Cd2Zn2S3Se (Cm, monoclinic) by GGA-PBEsol → hole effective mass (harmonic mean over directions) 0.325 m₀, Voigt–Reuss–Hill shear modulus 22.82 GPa, isotropic Young's modulus in the Voigt–Reuss–Hill (VRH) scheme 61.34 GPa, highest Γ-point phonon frequency of the simulation cell 310.1 1/cm, νH 0.344, polycrystalline longitudinal sound velocity 4.442 km/s
SrPdRuGe2 (I-4m2), (100) surface, 6.3 Å film by r2SCAN+SOC → D(E) averaged from about 0.2 eV below to about 0.2 eV above EF 0.548 states/eV per atom
Y2SSe2 (010) (Immm, orthorhombic), 8.4 Å thick by GGA-PBEsol → electron affinity 4.08 eV
As3Se2 (R-3m, rhombohedral), P-for-As substitution (P_{As}) (3-fold site), site fraction 1/21 by r2SCAN+rVV10 → substitution energy 0.18 eV
MgHf4N5 (I4/m, tetragonal) by GGA-PBEsol → bulk modulus B 258 GPa
TaPd3 (P2_1/m, monoclinic) by DFT-LDA (remark: doubtful: it includes the strain energy of another functional's geometry) → formation enthalpy -0.51 eV atom⁻¹ [expt.: TaPd3 (I4/mmm): formation enthalpy = -144.4 kJ/mol (direct synthesis calorimetry at 1473 K)]
Sc3Ru2Ni (P4/mmm), (110) surface, 4.5 Å film by WC (remark: doubtful: it includes the strain energy of another functional's geometry) → E_surf 2.00 J/m^2
AuAg2Sn (100) (I-4m2, tetragonal), 4.3 Å thick by MS-PBEl → work function Φ 4.14 eV